Calculated properties

r2SCAN+rVV10 predicts that PtW2Mo6Se16 (P3m1) has a mean atomic volume of 21 Å³ per atom.
r2SCAN gives trigonal Y₅Cl (P-3m1) a mean atomic volume of 30 Å³ per atom.
HSE06+D3 predicts that trigonal CdInIO₆ (P321) has a mean atomic volume of 13 Å³ per atom.
PBEsol predicts that cubic Lu₂PdAg (Fm-3m) has a mean atomic volume of 20 Å³ per atom.
HSE06 gives vacancy-ordered double perovskite rubidium hexachloropalladate (Fm-3m) a mean atomic volume of 29 Å³ per atom. In the lab, Rb2PdCl6 (Fm-3m) shows a volume of 27.69 Å³/atom (diffraction).
r2SCAN gives monoclinic RbBa₃(N₃)Te₃ (P2₁/m) a mean atomic volume of 35 Å³ per atom.
r2SCAN gives tetragonal Th₂RuPtSb₄ (P-4m2) a mean atomic volume of 24 Å³ per atom.
r2SCAN predicts that monoclinic La₃CNF₂ (P2₁/m) has a mean atomic volume of 18 Å³ per atom.
r2SCAN+rVV10 predicts that hexagonal AuBO₃ (P6₃/mmc) has a mean atomic volume of 11 Å³ per atom.
r2SCAN gives cubic Mg₂OsH₆ (Fm-3m) a mean atomic volume of 8 Å³ per atom.
r2SCAN+rVV10 gives trigonal Rb₂BaTe₂ (P-3m1) a mean atomic volume of 46 Å³ per atom.
r2SCAN predicts that Ti3Nb2Ga2C4 (R-3m) (no spin) has a mean atomic volume of 13 Å³ per atom.
r2SCAN gives tetragonal Ba₃ZrO₅ (I4/mcm) a mean atomic volume of 19 Å³ per atom.
r2SCAN+rVV10 predicts that LaSnTe3 (P4/nmm) has a mean atomic volume of 32 Å³ per atom.
r2SCAN predicts that tetragonal RbIn(OH)₄ (I-4) has a mean atomic volume of 13 Å³ per atom.
r2SCAN gives orthorhombic BaAcAl₆ (Pmma) a mean atomic volume of 25 Å³ per atom.
r2SCAN gives AlHF2 (P-1) a mean atomic volume of 10 Å³ per atom.
r2SCAN+rVV10 gives Na2CO3 (C2/m) a mean atomic volume of 11 Å³ per atom. In experiments on it, the volume is 11.39 Å³/atom (110 K, diffraction).
PBE gives Cs8Sb2O9 (P-1) a mean atomic volume of 28 Å³ per atom.
r2SCAN gives tetragonal LaNi₂Sn₂ (P4/nmm) a mean atomic volume of 20 Å³ per atom.
r2SCAN predicts that tetragonal HfGeTe (P4/nmm) has a mean atomic volume of 21 Å³ per atom. In experiments on it, the volume is 21.22 Å³/atom (diffraction).
r2SCAN gives orthorhombic ScNi₂SiC (Cmcm) a mean atomic volume of 12 Å³ per atom.
r2SCAN+rVV10 predicts that tetragonal CeZrSb (I4/mmm) has a mean atomic volume of 27 Å³ per atom.
r2SCAN gives hexagonal PrPt₂B (P6₂22) a mean atomic volume of 17 Å³ per atom.